Simulation summary

| Crystal | Space group | Case | Theory | Remark | Result | experimental value |
|---|---|---|---|---|---|---|
| URuSn | P31m | neutral Sn vacancy, 27-atom cell | DFT (PBEsol) | - | density of states within about 0.4 eV of the Fermi level 1.918 states/eV per atom; spin polarisation near the Fermi level 51.60 %; net spin moment of the cell 11.67 μB; largest spin moment on one atom 1.510 μB | - |
| Zr4SnPN2 | P-6m2 | (11-20) surface plane, 8.3 Å thin film | HSE06 hybrid DFT | doubtful: it includes the strain energy of another functional's geometry | surface energy 1.8 J/m² | - |
| Li2HgBr4 | I-42m | neutral Hg-on-Li antisite, 35-atom cell | PBEsol+SOC | doubtful: the moment doesn't fit the electron count, so bands are partly filled on this k-mesh | net spin moment of the cell 0.751 μB; largest spin moment on one atom 0.233 μB; largest orbital moment on one atom, in size 0.002 μB | - |
| LaAg2Al2 | Cmme | Ag-site Pt (4-fold site), sublattice concentration 1/12 | DFT (PBEsol) | - | density of states within about 0.4 eV of the Fermi level 0.614 states/eV per atom | - |
| MnFeAs | P-62m | (10-10) surface plane, 16.1 Å thin film | DFT (PBEsol) | - | net magnetic moment 1.5 μB per atom | - |
| Lu2ZnO4 | C2/m | Lu-site Mg (site 2 of 2), sublattice concentration 1/8 | HSE12 | - | calculated widest gap near the Fermi level 3.840 eV; calculated gap between filled and empty levels 0.749 eV; net spin moment of the cell 1 μB; largest spin moment on one atom 0.482 μB | - |
| BaAu2BiSb | P4/nmm | - | DFT (PBEsol) | - | lowest optical phonon at the zone centre (negative if imaginary) -34.47 cm⁻¹ | - |
| SrCaSi | F-43m | neutral Ca-on-Sr antisite, 24-atom cell, from the pure elements | DFT-LDA | doubtful: it includes the strain energy of another functional's geometry | formation energy 0.0 eV | - |
| Sr4PbS5 | I4/m | (110) surface plane, 13.3 Å thin film | OFR2 | - | ionization potential 3.9 eV | - |
| RbBS3 | P21/c | (001) surface, 5.6 Å film | WC | doubtful: it includes the strain energy of another functional's geometry | surface energy 0.3 J/m² | - |
| MoTaAs3 | C2/m | - | MACE-MPA-0 (machine-learned potential) | - | formation energy -0.3 eV per atom | - |
| Zr2Ta2Rh | I4/mmm | (110) surface plane, 7.0 Å thin film | r²SCAN+D3(BJ)+SOC | - | density of states within about 0.2 eV of the Fermi level 1.048 states/eV per atom | - |
| BaSnF6 | R-3m | - | HSE06 hybrid DFT | - | volume 15 Å³ per atom | - |
| YPd2Au8 | - | (100)-oriented film, ~7 Å thick, indexed on the ordered crystal's axes, outermost Au replaced by Cu | HSE06 hybrid DFT | doubtful | density of states within about 0.2 eV of the Fermi level 0.324 states/eV per atom | - |
| CuGeAsSe | R3m | neutral Cu-on-As antisite, 28-atom cell | DFT-LDA | - | density of states within about 0.4 eV of the Fermi level 0.250 states/eV per atom | - |
| Cs3PtO4 | I4/mmm | (100) surface plane, 16.8 Å thin film | HSE06 hybrid DFT | - | calculated band gap 0.0 eV | - |
| Co4Pd2PtMn2 | C2/m | - | SevenNet-l3i5 (machine-learned potential) | - | bulk modulus 158 GPa | - |
| SnPtS3Te | Cm | Te-site P (site 1 of 2), sublattice concentration 1/4 | DFT-LDA | - | density of states within about 0.4 eV of the Fermi level 0.232 states/eV per atom | - |
| Rb2PdN2O4Cl2 | Cmce | neutral interstitial Cu atom, 44-atom supercell | LDA+U | doubtful: a missing or small moment may come from starting with too little spin, or none | net spin moment of the cell 0.000 μB; largest spin moment on one atom 0.000 μB | - |
| Ca3MnN4 | Pmn21 | Sc substituting for Ca (site 1 of 2), 1 in 12 | PBEsol+DMFT | - | largest lasting moment of a d shell in the paramagnet 1.706 μB; largest instantaneous moment of a d shell 2.301 μB | - |
| SrBi2O4 | R-3m | - | rev-vdW-DF2 | - | hole mass (harmonic mean over directions) 1.096 m_e | - |
| SrZrO3 | C2/c | (010) surface plane, 10.0 Å thin film | optB88-vdW | - | electron affinity 1.3 eV | - |
| TeSe2 | C2 | ultrathin sheet, 1L nanosheet | HISS | - | mean electron effective mass 0.41 electron masses | - |
| RbTlAu2I4 | I222 | (010) surface plane, 8.5 Å thin film | HSE06 hybrid DFT | - | electron affinity 2.8 eV | - |
| hcp Sn | P63/mmc | (10-11) surface, 10.2 Å film | DFT (PBEsol) | - | mean distance to the nearest neighbour 3.192 Å; distance between the film's outermost nuclei 7.894 Å; shortest distance between two atoms 3.171 Å | - |
| Ir3Zn | I4/mmm | (100) surface plane, 7.6 Å thin film | HSE06 hybrid DFT | doubtful: it includes the strain energy of another functional's geometry | surface energy 2.7 J/m² | - |
| PtTe | P42/mmc | (101) surface, 13.6 Å film | HISS | - | calculated band gap 0.8 eV | bulk PtTe (R-3m): band gap 0 eV (a metal, no gap) |
| Y2CuAgSe4 | Pm | - | DFT-LDA | doubtful: it includes the strain energy of another functional's geometry | energy of mixing from YCuSe2 and YAgSe2 in the P2/m structure 8.002 meV/atom | - |
| MgAg3Zn3 | - | (0001) film, about 9 Å thick (on the ordered crystal's own axes), with Cu for the outermost Ag | DFT (PBEsol) | - | mean distance to the nearest neighbour 2.609 Å; height between the outermost atoms 7.018 Å; distance from a replaced site to the nearest atom of the rest of the film 2.540 Å | - |
| Ga2Al2NP3 | P3m1 | P-site C (next to 1 Al and 3 Ga), 16.7% C substitution | DFT-LDA | doubtful | net spin moment of the cell 0.000 μB; largest spin moment on one atom 0.000 μB | - |
| Ag2SnTe3 | Cmc21 | (110) surface plane, 20.2 Å thin film | HSE06 hybrid DFT | - | mean distance to the nearest neighbour 2.744 Å; distance between the film's outermost nuclei 18.81 Å; shortest distance between two atoms 2.662 Å | - |
| D019 MoCo3 | - | Mo-site As, sublattice concentration 1/6 | DFT (PBEsol) | - | density of states within about 0.4 eV of the Fermi level 0.983 states/eV per atom; spin polarisation near the Fermi level -0.72 %; net spin moment of the cell 3.233 μB; largest spin moment on one atom 0.222 μB | - |